Computed values

r2SCAN run on Ti5V4C6 (space group C2/m) finished: volume = 11 Å³/atom
BEEF-vdW run on Nb2O5 (space group P42/m) finished: volume = 14 Å³/atom [experimental value: Nb2O5 (C2/c): volume 11.91 Å³/atom (diffraction)]
r2SCAN run on CoGeTe (space group Pbca) finished: formation enthalpy = -0.1 eV atom⁻¹
r2SCAN run on BaCu4AsS2 (space group P4/mmm) finished: compression modulus = 81 GPa
RPA, on RPBE's structures run on Ni2B (space group I4/mcm), (101) surface finished: RPA adsorption energy of CO = -1.31 eV
r2SCAN run on Li2Ti7N8 (space group P-3m1) finished: ρ_calc = 4.87 g/cm3, cohesion energy = 6.10 eV atom⁻¹, N(EF) = 0.344 per eV per atom
r2SCAN run on Ba2HfTaO6 (space group P63/mmc) finished: formation enthalpy = -3.4 eV atom⁻¹
r2SCAN run on Ir2CuB (space group Cmcm), slab: large finished: DFT-r2SCAN H2O adsorption energy = -0.59 eV
r2SCAN run on VW4As (space group I4/mmm) finished: formation enthalpy = -0.1 eV atom⁻¹
r2SCAN run on Zn4In (space group Cmcm), (110) facet finished: WF = 4.1 eV
r²SCAN0 run on Sr8Ca7CrO16 (space group Cm) finished: ρ_calc = 4.44 g/cm3, energy above the convex hull of competing phases = 69 meV per atom
r²SCANh run on MnO2 (space group Pbca) finished: volume = 9 Å³/atom [experimental value: MnO2 (P42/mnm): volume 9.30 Å³/atom (diffraction)]